Calculated properties

At the PBE level, tetragonal ordered Hf0.75Zr0.25N (I4/mmm, #139) (+2.4% biaxial strain in the (110) plane, other dimensions held) shows a density of states within about 0.2 eV of the Fermi level of 0.331 states/eV per atom, an energy relative to the unstrained cell of 24.30 meV/atom and a mean in-plane stress, positive in tension of 13.27 GPa.
According to LDA, a sheet of Cu2MnBr6 (+1.5% biaxial strain in its plane) has a largest spin moment on one atom of 3.227 μB.
At the PBE level, tetragonal ordered Sn0.5Ge0.5S (P4mm, #99) shows an electron effective mass of 0.37 m_e.
According to MACE-MPA-0 (machine-learned potential), tetragonal SnHf4GeSi2O16 (P-4m2, #115) (-1.6% uniaxial strain along [001]) has an energy relative to the unstrained cell of 3.225 meV/atom and a uniaxial stress, positive in tension of -5.540 GPa.
According to r2SCAN+D3(BJ), Cs2ClBr (P4/mmm) has a calculated smallest direct gap of 5.438 eV.
According to LDA, tetragonal B2AsSb (P-4m2, #115) (+2% biaxial strain in the (001) plane) has a volume of 16 Å³/atom.
According to MACE-MPA-0 (machine-learned potential), orthorhombic OsNbO4 (Cmmm, #65) has a lowest optical phonon at the zone centre (negative if imaginary) of 63.42 cm⁻¹.
At the PBE+D3(BJ) level, tetragonal SnZnO2 (P4/nmm, #129) shows a calculated band gap of 1.3 eV.
At the r2SCAN+rVV10 level, half-Heusler FeTaSb (F-43m, #216) shows a formation energy of -0.2 eV/atom.
At the PBEsol level, cubic ReMg4N4 (P-43m, #215) shows a magnetic moment of 0.2 μB/atom.
At the GFN1-xTB (tight binding) level, alpha-elemental tin shows a volume of 34 Å³/atom. As measured, it has a volume of 34.19 Å³/atom (diffraction).
At the SevenNet-0 (machine-learned potential) level, tetragonal ordered InP0.5Sb0.5 (P-4m2, #115) shows a volume of 31 Å³/atom.
At the WC level, Nb2AsP (Imm2) (-2.25% biaxial strain in the (001) plane) shows a density of states within about 0.2 eV of the Fermi level of 0.201 states/eV per atom.
According to rVV10, monoclinic SnGeBi4Se8 (C2/m, #12) (remark: doubtful: the gap is so narrow that the bands may be inverted) has an electron effective mass of 0.13 m_e.
At the MACE-MPA-0 (machine-learned potential) level, tetragonal MoWGeSi3 (P4mm, #99) (-1% biaxial strain in the (001) plane) shows a volume of 14 Å³/atom.
At the PET-OMat-S (machine-learned potential) level, trigonal Ta4CN (P31m, #157) shows a volume of 14 Å³/atom.
According to PET-MAD-S 1.6 (machine-learned potential), triclinic Pt2ZnHgF12 (P-1, #2) (remark: without LO-TO splitting) has a highest zone-center phonon of 609 cm-1.
At the PBEsol level, monoclinic Ni2PdPtSi4 (Pm, #6) (-0.8% biaxial strain in the (001) plane) shows a longest distance from Ni to its first shell of neighbours of 2.800 Å and a strain normal to the (001) plane of 0.797 %.
According to PBEsol, monoclinic ordered PtGe0.125Si0.875 (Pm, #6) (on the lattice of Ni8GeSi7) has a density of states within about 0.4 eV of the Fermi level of 0.200 states/eV per atom.
According to rVV10, GeBi2S2Te2 (R3m) has a volume of 29 Å³/atom.
According to MACE-MPA-0 (machine-learned potential), rhombohedral Li2PBiO6 (R3, #146) has a volume of 11 Å³/atom.
According to r2SCAN, monoclinic ordered In0.6Al0.4Sb (C2, #5) (on the lattice of Ga3Al2Sb5) has an electron effective mass of 0.27 m_e.
According to PBE, rhombohedral CoF3 (cobaltic fluoride) (R-3c, #167) (remark: doubtful) has a density of states within about 0.2 eV of the Fermi level of 0.857 states/eV per atom.
According to SevenNet-0 (machine-learned potential), trigonal PtPdPI (P3m1, #156) has a volume of 20 Å³/atom.
At the rev-vdW-DF2 level, monoclinic SnMg2GeO4 (Cm, #8) (-2% uniaxial strain along [100]) shows a lattice constant a of 4.295 Å, a lattice constant b of 4.343 Å, a lattice constant c of 11.06 Å, a density of 4.893 g/cm³, a mean distance to the nearest neighbour of 2.059 Å and a shortest distance from Ge to its first shell of neighbours of 1.924 Å.
According to PBE, hexagonal TlZnSc (P63/mmc, #194) has a lowest optical phonon at the zone centre (negative if imaginary) of -65.73 cm⁻¹.
At the PBE level, monoclinic GaInSTe (Pm, #6) (+1.6% biaxial strain in the (001) plane) shows a calculated band gap of 0.9 eV.
According to PW91, 4H-germanium (-2% biaxial strain in the (0001) plane) (remark: without LO-TO splitting) has a highest zone-center phonon of 287 cm-1. As measured, unstrained Ge (diamond, Fd-3m) has a highest zone-centre phonon of 300.7 cm⁻¹ (single crystal, 298 K, Raman scattering).
According to HSE06, half-Heusler yttrium platinum antimonide (-2% biaxial strain in the (001) plane) has a calculated smallest direct gap of 1.115 eV. Measurements on unstrained YPtSb (F-43m) find a band gap of 0.16 eV (high-temperature resistivity).
At the PBEsol level, tetragonal Zn2AuCr (P4/mmm, #123) (remark: not the ground state) shows a volume of 15 Å³/atom.
According to PET-OMat-S (machine-learned potential), tetragonal Co8Mo3Ti (P-4m2, #115) has a volume of 12 Å³/atom.
At the PBE level, CuPt-ordered Ga0.5Al0.5As (R3m, #160) (-4.5% uniaxial strain along [0001]) (remark: without LO-TO splitting) shows a highest zone-center phonon of 370 cm-1.